Computed values

| crystal | space group | lab value | functional | theoretical bandgap energy [eV] |
|---|---|---|---|---|
| Mg2Cd3S5 | R3m | - | HSE06 | 2.66 |
| CsSrBrCl2 | Cmcm | - | r2SCAN+rVV10 | 5.48 |
| ThTe2Se | P2_1/m | - | HSEsol | 1.01 |
| CaMo2O7 | P-1 | - | r²SCAN | 3.94 |
| BaMg2FeH8 | P-3m1 | - | HSE06 | 3.52 |
| Mo3SeI4 | C2/m | - | HSE06 | 1.98 |
| HgPt2I6 | Pc | - | HSE06 | 2.09 |
| LiSi | P-43m | - | HSE06 | 0.00 |
| CsLuSnS4 | C2/m | - | r2SCAN+rVV10 | 2.23 |
| TlAgZn2Te4 | I-42m | - | r2SCAN+rVV10 | 0.46 |
| BaFe2S3 | Cmcm | band gap = 0.16 eV (Arrhenius fit of resistivity) | HSE06 | 2.12 |
| K2Pb(CO3)2 | R-3m | - | HSE06 | 4.58 |
| Fe3P | I-4 | - | GGA-PBE | 0.00 |
| Ca3MgSi2O8 | C2/c | - | HSE06 | 6.73 |
| MnVO4 | I4_1md | - | HSE06 | 1.63 |
| Si3O4BrCl3 | C2 | - | PBE0 | 7.58 |